MS-B86bl gives MnCo$_{5}$Ni$_{2}$ in I4/mmm (remark: doubtful: it includes the strain energy of another functional's geometry) a formation energy from the elements of -0.07 eV per atom. DD-r2SCANH predicts that BaS$_{2}$ in I4/mcm (under biaxial strain of +0.5% in the (001) plane) has a calculated E$_{gap}$ of 2.91 eV. In experiments on BaS2 (C2/c), the band gap is 2.72 eV (nanostructure, diffuse reflectance). WC predicts that BaSrCaWO$_{6}$ in I-4 (remark: doubtful: it includes the strain energy of another functional's geometry) has an enthalpy of mixing ΔH$_{mix}$ from the I4/m end members Ba$_{2}$CaWO$_{6}$ and Sr$_{2}$CaWO$_{6}$ of 4.596 meV atom⁻¹. HSE06 gives hexagonal Li$_{3}$Sb in P6$_{3}$/mmc a calculated E$_{g}$ (direct) of 2.530 eV. In the lab, Li3Sb (Fm-3m) shows a smallest direct gap of 3.1 eV (film, optical). rev-vdW-DF2 gives BaSrLaRuO6 in R3 (remark: not the ground state) a largest on-site spin moment of 1.949 μB. r2SCAN+D3(BJ) gives InNbO$_{4}$ in Pnc2 (under biaxial strain of -1.2% in the (001) plane) a lowest ω$_{opt}$(Γ) (< 0 if imaginary) of 130.8 cm-1, a mean clamped-ion dielectric constant of 4.790 and a directionally averaged long-wavelength refractive index of 2.188. HSE06 gives V$_{3}$Ni$_{2}$ in I4/mmm (+2% strain applied along the [001] axis) an atomic volume of 11.9 Å³ per atom. PBEsol+DMFT predicts that YTiSi in P4/nmm has a largest long-lived d-shell local moment in the paramagnetic state of 0.324 μB, a max. d-shell μ$_{inst}$ of 1.657 μB and a quasi-particle mass in units of the bare band mass of 1.214. vdW-DF2 predicts that Ti$_{2}$W in I4/mmm (under biaxial strain of -3% in the (001) plane) (remark: without LO-TO splitting) has a highest optical phonon frequency at Γ of 250 cm-1. r2SCAN+SOC gives TaTi$_{2}$W$_{3}$ in Amm2 an atomic volume of 16.4 Å³ per atom. r2SCAN+D4 predicts that CsCaP in P4/nmm (-0.5% biaxial strain in the (001) plane) has an atomic volume of 34.4 Å³ per atom. HSE06+D3 gives C2INO in P-1 (at 8 GPa) (remark: without LO-TO splitting) a highest optical phonon frequency at Γ of 2375 cm-1.